Computed values

At the r2SCAN meta-GGA level, tetragonal Sr2IrPt3Al4 [P-4m2] shows a volume of 19.4 Å³ per atom.
At the r2SCAN+rVV10 level, monoclinic Tl12PoS5 [C2/m] shows a volume of 31.2 Å³ per atom.
At the r2SCAN meta-GGA level, VW4Si10 [I4/mmm] shows a volume of 13.2 Å³ per atom.
At the r2SCAN meta-GGA level, monoclinic Ho2Pt9Ge3 [C2/c] shows a volume of 16.6 Å³ per atom.
At the r2SCAN+rVV10 level, Cs5PtBi2 [R-3m] shows a volume of 44.5 Å³ per atom.
At the r2SCAN+U level, cubic LaNiO3 [Pm-3m] shows a volume of 11.2 Å³ per atom. Experiment gives LaNiO3 (R-3c) a volume of 11.25 Å³/atom (diffraction).
At the r2SCAN+rVV10 level, BeSb2 [C2/c] shows a volume of 25.9 Å³ per atom.
At the r2SCAN meta-GGA level, orthorhombic Ba2PtAu3 [Pmm2] shows a volume of 27.8 Å³ per atom.
At the r2SCAN meta-GGA level, Ca6Tc3O14 [P3] shows a volume of 13.3 Å³ per atom.
At the r2SCAN+rVV10 level, monoclinic CePu3I8 [C2/m] shows a volume of 40.8 Å³ per atom.
At the r2SCAN meta-GGA level, triclinic CeBi2NpO8 [P-1] shows a volume of 14.1 Å³ per atom.
At the r2SCAN+rVV10 level, monoclinic AgSbTe [C2/m] shows a volume of 26.6 Å³ per atom.
According to r2SCAN meta-GGA, ScHfCr4 [F222] has a volume of 17.2 Å³ per atom.
According to r2SCAN+rVV10, rhombohedral Th2OsI2 [R-3m] has a volume of 33.3 Å³ per atom.
According to r2SCAN+U, trigonal SrMgVF6 [P-31c] has a volume of 14.2 Å³ per atom.
At the r2SCAN meta-GGA level, orthorhombic La2Mg4FePt [Amm2] shows a volume of 23.6 Å³ per atom.
At the r2SCAN meta-GGA level, monoclinic Ca2Fe2CP2 [C2/m] shows a volume of 16.1 Å³ per atom.
According to r2SCAN meta-GGA, orthorhombic LiNp2MoO8 [Cmmm] has a volume of 13.3 Å³ per atom.
According to r2SCAN meta-GGA, orthorhombic Zr2Co2Sn [Cmmm] has a volume of 17.7 Å³ per atom.
According to r2SCAN+rVV10, monoclinic CsYFeS3 [P2_1/m] has a volume of 27.6 Å³ per atom.
According to r2SCAN meta-GGA, monoclinic Cr2NiIr8 [C2/m] has a volume of 13.6 Å³ per atom.
According to r2SCAN meta-GGA, FeCo3Ir [C2/m] has a volume of 12.0 Å³ per atom.
According to r2SCAN meta-GGA, monoclinic AuP2O6 [C2/c] has a volume of 14.4 Å³ per atom.
According to r2SCAN+rVV10, triclinic Ba(OH)Br·4H2O [P-1] has a volume of 11.1 Å³ per atom.
According to r2SCAN meta-GGA, Mg3Ir3Cu2B [P-62m] has a volume of 13.3 Å³ per atom.
At the r2SCAN+rVV10 level, monoclinic Bi4MnSe7 [C2/m] shows a volume of 27.4 Å³ per atom.
At the r2SCAN+rVV10 level, triclinic HgGa2TeS3 [P1] shows a volume of 24.8 Å³ per atom.
According to r2SCAN+rVV10, triclinic C17H12ClNO2 [P-1] has a volume of 9.6 Å³ per atom.
According to r2SCAN meta-GGA, orthorhombic MgPdZnIn [Pmmm] has a volume of 17.1 Å³ per atom.
At the r2SCAN meta-GGA level, tetragonal Ca2Ni4Ga3Sn [P-4m2] shows a volume of 17.2 Å³ per atom.
According to r2SCAN+U, triclinic LiMn2(P2O7)2 [P1] has a volume of 11.8 Å³ per atom.
According to r2SCAN meta-GGA, Pd4Pt2Bi [C2/m] has a volume of 16.2 Å³ per atom.